Computed values

When BaRhCu2 (R-3m) is calculated with MACE-MPA-0 (machine-learned potential), the atomic volume is 22.6 A^3/atom.
When NiCo₃Fe₂ (P4mm) is calculated with GAM, the atomic volume is 11.5 A^3/atom.
We ran PET-OMAD-S (machine-learned potential) on FeB-type HfSi (under 7.5 GPa) and found that its atomic volume is 16.0 A^3/atom. Experiment gives HfSi (Pnma) at ambient pressure a volume of 16.97 Å³/atom (diffraction).
When Y₂SiMoO₈ (I4̄) is calculated with AM05, the atomic volume is 11.5 A^3/atom.
We ran MACE-MPA-0 (machine-learned potential) on VTi₃C₂Si₂ (P3m1) and found that its atomic volume is 12.5 A^3/atom.
When chalcopyrite InAgTe₂ (+2.25% uniaxial deformation along [110]) is calculated with r²SCAN+rVV10, the atomic volume is 33.6 A^3/atom. As measured, unstrained InAgTe2 (I-42d) has a volume of 33.02 Å³/atom (diffraction).
We ran r2SCAN meta-GGA on RuCuCaGe₂ (I4̄m2) and found that its atomic volume is 17.6 A^3/atom.
When AlZnAgSc (F4̄3m) is calculated with DFT-LDA, the atomic volume is 16.0 A^3/atom.